Calculated properties

Hf3ZrS4Se4 in P2/m, monoclinic was studied in DD-r2SCANH, where its computed widest band gap in the vicinity of the Fermi level equals 1.366 eV and its computed ε(lowest unoccupied) − ε(highest occupied) equals 1.366 eV.
Within HSE06+D3, Y substituting for Bi (next to 3 Cl and 3 Se) in Bi2SSeCl2 in P3m1 (1 in 8) is found to have a computed widest band gap in the vicinity of the Fermi level of 2.126 eV and a computed ε(lowest unoccupied) − ε(highest occupied) of 2.126 eV.
Within DFT-PBEsol, Ge incorporated on the Sb sublattice (site 2 of 2) in RbKSb2S4 in C2, monoclinic (1 in every 8 substituted) (remark: doubtful) is found to have a computed widest band gap in the vicinity of the Fermi level of 0.783 eV.
In2GaSe2S in P3m1, trigonal was studied in HSE06+D3(BJ), where its computed widest band gap in the vicinity of the Fermi level equals 1.375 eV and its computed ε(lowest unoccupied) − ε(highest occupied) equals 1.375 eV.
Within DFT-r2SCAN, Y3Sc2InN6 in C2, monoclinic is found to have a computed widest band gap in the vicinity of the Fermi level of 1.154 eV and a computed ε(lowest unoccupied) − ε(highest occupied) of 1.154 eV.
In experiments on undoped CuAlS2 (I-42d), the band gap is 3.5 eV (optical absorption and thermoreflectance). B substituting for Al in chalcopyrite CuAlS2 in I-42d (12.5% B) was studied in r2SCANh, where its computed widest band gap in the vicinity of the Fermi level equals 3.022 eV and its computed ε(lowest unoccupied) − ε(highest occupied) equals 3.022 eV.
N substituting for O (site 2 of 3) in BaV2O6 in C2/m (1 in 36) was studied in DFT-HSE06 (remark: doubtful), where its computed widest band gap in the vicinity of the Fermi level equals 2.655 eV.
Within DFT-HSE06, a neutral Al vacancy (site 2 of 5) in In2Al5As6Sb in Cm, monoclinic (42-atom supercell) is found to have a computed widest band gap in the vicinity of the Fermi level of 1.385 eV and a computed ε(lowest unoccupied) − ε(highest occupied) of 0.000 eV.
Zn8SeTe7 in Cm was studied in evGW@r2SCAN, where its computed widest band gap in the vicinity of the Fermi level equals 2.284 eV and its computed ε(lowest unoccupied) − ε(highest occupied) equals 2.284 eV.
Within DFT-HSE06, Cu incorporated on the Ni sublattice in ilmenite NiTiO3 (dopant: Cu, 25%) (remark: not the ground state; doubtful: the run may have ended in a false, metastable or unconverged electronic or spin state) is found to have a computed widest band gap in the vicinity of the Fermi level of 2.177 eV and a computed ε(lowest unoccupied) − ε(highest occupied) of 0.000 eV.
A neutral I vacancy (1-fold site) in K2MnI5 in I4mm, tetragonal (32-atom supercell) was studied in DFT-HSE06, where its computed widest band gap in the vicinity of the Fermi level equals 1.848 eV, its M_tot per cell equals 17 μB and its largest local spin magnetic moment μ_spin equals 4.371 μB.
Experimentally, undoped TiO2 (phase not stated) has a band gap of 3.0 eV (bulk). Within DFT-HSE06, Sc incorporated on the Ti sublattice in baddeleyite-type TiO2 in P2_1/c, monoclinic (1 in every 8 substituted) (remark: doubtful: the run may have ended in a false, metastable or unconverged electronic or spin state) is found to have a computed widest band gap in the vicinity of the Fermi level of 3.815 eV and a computed ε(lowest unoccupied) − ε(highest occupied) of 0.000 eV.